Computed values

1. rock-salt magnesium monoxide: RPBE high-frequency relative permittivity 3.26 [observed: electronic permittivity 2.964 (cubic)]
2. tetragonal CsPb2Br5: HSEsol lattice parameter a 8.379 Å, cell length c 15.395 Å [observed: a = 8.476, c = 15.197 Å (powder XRD)]
3. B19 TiPd (space group Pmma): r²SCAN enthalpy of formation -0.55 eV per atom
4. millerite (nickel sulphide) (space group #160): GGA-PBEsol lattice parameter a 9.416 Å, cell length c 3.098 Å [observed: a = 9.62, c = 3.149 Å (millerite, 298 K, X-ray powder diffraction)]